Simulation summary

Calculations on orthorhombic Cu₂S₂Se₂TiZn in Fmm2, no. 42 with PBEsol yield a transverse acoustic velocity vT in polycrystalline form of 1.898 km s⁻¹ and an elastic Debye temperature θD of 236.5 K.
With optB88-vdW, we obtain for trigonal Cu₄Ir₅Ni in P3m1, no. 156 (remark: doubtful: it includes the strain energy of another functional's geometry) a formation energy from the elements of 0.12 eV/atom.
With r2SCAN+rVV10, we obtain for C49 zirconium disilicide a mean atomic volume of 16.6 Å³ per atom. Experiment gives it a volume of 16.79 Å³/atom (diffraction).
With r²SCAN, we obtain for tetragonal Cd₂S₃Zn in I4/mmm, no. 139 a crystallographic density Dx of 5.603 g/cc, an average nearest-neighbor distance ⟨dNN⟩ of 2.589 angstrom, a cell length a of 3.793 angstrom, a c-axis lattice parameter of 15.91 angstrom and an average Zn-site bond length (6 nearest neighbors) of 2.636 angstrom.